Computed values

Q: What does BEEF-vdW give for rhombohedral AuBa2O2Br in R-3m, no. 166?
A: The average volume per atom is 28 Å3/atom.

Task: estimate the PBEsol result for BaSrIr2O6 in P3m1.
Answer: heat of formation -1.7 eV per atom

Task: estimate the LDA result for CS2 in Pbcn.
Answer: average volume per atom 22 Å3/atom

Q: What does PBEsol+D3(BJ) give for trigonal arsenic triselenide in P-3m1, no. 164?
A: The heat of formation is -0.1 eV per atom.
Experimentally, As2Se3 (P21/c) has a formation enthalpy of -85.9 kJ/mol (at 298 K, by fluorine combustion calorimetry).

Task: estimate the BEEF-vdW result for tetragonal ZnMgSe2 in P4/mmm, no. 123.
Answer: lowest optical phonon frequency at Γ (imaginary shown as negative) -30.31 cm⁻¹

Task: estimate the r2SCAN result for triclinic CoCdMgAs2O8 in P1, no. 1 (under biaxial strain of +1.6% in the (001) plane, other dimensions fixed).
Answer: max. atomic spin moment ms 2.699 μ_B

Q: What does mBEEF give for WRh3 in P63/mmc?
A: The N(E) within ~0.2 eV of EF is 0.704 states/eV per atom.

Task: estimate the GFN1-xTB (tight binding) result for InGaP2 in P3m1 (-3% biaxial strain in the (0001) plane).
Answer: strain energy 19.55 meV/atom and mean in-plane stress (negative in compression) -4.492 GPa